| crystal | symmetry | case | functional | remark | result | experimental value |
|---|---|---|---|---|---|---|
| thallous chloroplatinate (Tl₂PtCl₆) | Fm3̄m, #225 | (111) slab, d_slab = 5.6 Å | HSE12s | - | computed Eg (direct) 3.347 eV | - |
| CsCl-type potassium fluoride (110) surface | - | d_slab = 11.2 Å | DFT-HSE06 | - | computed Eg (direct) 6.239 eV | bulk KF (Fm-3m): band gap 10.8 eV |
| CaPb₂Te₃ (010) surface | Immm, #71 | d_slab = 16.0 Å | DFT-r2SCAN | - | computed Eg (direct) 1.679 eV | - |
| BaCu2Se2 | P-3m1 | (11-20) surface, 8.3 Å film | DFT-PBEsol | - | computed Eg (direct) 0.943 eV | bulk BaCu2Se2 (Pnma): band gap 1.63 eV (diffuse reflectance) |
| MgInBr₃ | Pnma, #62 | - | DFT-HSE06 | - | computed Eg (direct) 3.135 eV | - |
| ordered Rb₀.₂K₀.₈F (010) surface | C2/m, #12 | d_slab = 7.6 Å | DFT-HSE06 | - | computed Eg (direct) 6.284 eV | - |
| MgSnSi2O6 | R3 | sheet, 1 layer | HSE06+D3 | - | computed Eg (direct) 4.844 eV | - |
| Ag₂ZrCl₆ | R3̄, #148 | - | DFT-r2SCAN | - | computed Eg (direct) 3.025 eV | - |
| In₂AsBi (110) surface | I4̄2d, #122 | d_slab = 6.9 Å | DFT-PBEsol | doubtful: the gap is so narrow that the bands may be crossed or inverted | computed Eg (direct) 0.333 eV | - |
| AuGaTe₂ | Ibam, #72 | - | HSE06+D3(BJ) | - | computed Eg (direct) 0.425 eV; hole conductivity effective mass (directional harmonic mean) 0.277 m0 | - |
| HfSnPtSe₆ | Cm, #8 | - | r²SCAN+D3(BJ) | - | computed Eg (direct) 1.258 eV | - |
| CaTiF6 | C2/m | (100) surface, 12.3 Å film | TASK | - | computed Eg (direct) 5.879 eV | - |
| Ga2O3 | Pbcn | - | HSEsol | - | computed Eg (direct) 4.416 eV | Ga2O3 (β, C2/m): smallest direct gap 4.9 eV (ARPES) |
| HgTeCl | P1̄, #2 | two-dimensional crystal, 1-layer-thick film | HSE06+D3 | - | computed Eg (direct) 2.059 eV | - |
| SrCaSi (110) surface | F4̄3m, #216 | d_slab = 7.8 Å | DFT-HSE06 | - | computed Eg (direct) 0.555 eV | - |
| HgZn4S3Te2 | Cm | (010) surface, 4.1 Å film | optPBE-vdW | - | computed Eg (direct) 2.159 eV | - |